Computed values

When ordered Zn₀.₅Hg₀.₅Se (P6̄m2) is calculated with PBE+D3(BJ), the cell volume per atom is 26.4 Å3/atom.

We ran PBE on Al₂LuLaO₆ (I4̄2m) and found that its calculated min. direct gap is 3.925 eV.

We ran PBE+D3(BJ) on HfCl4 (P2/c) and found that its cell volume per atom is 27.3 Å3/atom. Experimentally, HfCl4 (P2/c) has a volume of 27.35 Å³/atom (diffraction).

We ran PBEsol on Zn₂EuGe₂ (P4/nmm) (+4.5% biaxial strain in the (110) plane) and found that its maximum site-projected spin moment is 6.564 μB, its strain energy Es is 29.65 meV atom⁻¹ and its mean biaxial stress (tension positive) is 5.263 GPa.

When ordered Hf₀.₅Ti₀.₅O₂ (I4̄m2) (+0.5% biaxial strain in the (110) plane) is calculated with LDA, the CBM effective mass is 0.73 m_e.

We ran PBE on ordered Al₀.₅In₀.₅GaO₃ (Cm) and found that its cell volume per atom is 11.7 Å3/atom.

We ran MACE-MPA-0 (machine-learned potential) on ordered Si₀.₅Ge₀.₅ (I4̄m2) and found that its lowest ω_opt(Γ) (< 0 if imaginary) is 93.15 1/cm.

We ran r2SCAN on TaHfC₂ (P4/mmm) and found that its θD from the mean sound velocity is 581.8 K.

When paraelectric hexagonal MnScO₃ is calculated with SevenNet-l3i5 (machine-learned potential), the cell volume per atom is 11.6 Å3/atom.

We ran r2SCAN on an isolated sheet of boron arsenide (BAs) and found that its E_vac − E_VBM is 5.10 eV.

We ran PBE on NiAs-type molybdenum mononitride (P6₃/mmc) (+2% uniaxial strain along [1-100], other dimensions held) and found that its strain energy Es is 6.517 meV atom⁻¹ and its stress along the uniaxial loading direction (positive for tension) is 10.71 GPa.

When hcp yttrium (P6₃/mmc) is calculated with r2SCAN, the density of electronic states g(E) within roughly 0.2 eV on either side of the Fermi level is 1.809 states/eV per atom and the average band velocity magnitude at EF is 2.853 10⁵ m/s.

We ran EAM (force field) on NiCu₇ (Fm3̄m) and found that its polycrystalline longitudinal elastic wave velocity vl is 4.841 km s⁻¹, its transverse sound velocity vt of the polycrystalline aggregate is 2.469 km s⁻¹ and its θD from the mean sound velocity is 362.6 K.

When CaMg4Y (P-6m2) is calculated with LAK, the density of electronic states g(E) within roughly 0.4 eV on either side of the Fermi level is 0.671 states/eV per atom.

When InAl3N4 (Cm) (+1.5% uniaxial strain along [010]) is calculated with PBEsol, the strain energy Es is 2.019 meV atom⁻¹ and the stress along the uniaxial loading direction (positive for tension) is 3.778 GPa.

When VMo₃Te₈ (P6̄m2) is calculated with PBE, the net magnetization is 0.08 Bohr magnetons per atom.

When zinc-blende gallium phosphide (F4̄3m) is calculated with GFN1-xTB (tight binding) (remark: without LO-TO splitting), the highest optical phonon frequency at Γ is 300 1/cm. Experimentally, it has a highest zone-centre phonon of 367 cm⁻¹ (zinc blende, Raman spectroscopy).

When ordered Hf₀.₂₅Ti₀.₇₅O₂ (Cmmm) (+4.5% biaxial strain in the (010) plane) is calculated with PET-OMat-S (machine-learned potential), the cell volume per atom is 12.1 Å3/atom.

We ran PBEsol on Li₈GeO₆ (P6₃cm) and found that its ΔHf is -1.99 eV atom⁻¹.

We ran PBEsol on Pd4GeSi (P-6m2) and found that its density of electronic states g(E) within roughly 0.2 eV on either side of the Fermi level is 0.481 states/eV per atom.

When Pt₃PdSi₄ (I4mm) is calculated with revTPSS, the density of electronic states g(E) within roughly 0.2 eV on either side of the Fermi level is 0.161 states/eV per atom.

When LaPbAlTiO6 (P4/nmm) is calculated with MACE-MPA-0 (machine-learned potential), the cell volume per atom is 11.9 Å3/atom.

We ran PET-MAD-S 1.6 (machine-learned potential) on Sn₂Pb₃S₂Se₃ (R3̄m) and found that its Hill shear modulus is 24.62 GPa, its Young's modulus E in the Hill approximation is 63.57 GPa, its elastic tensor component C11 is 82.12 GPa, its elastic tensor component C12 is 29.62 GPa, its elastic tensor component C13 is 40.48 GPa and its elastic tensor component C33 is 71.21 GPa.

When CuNiCo₂ (Cm) is calculated with PBEsol, the net magnetization is 0.95 Bohr magnetons per atom.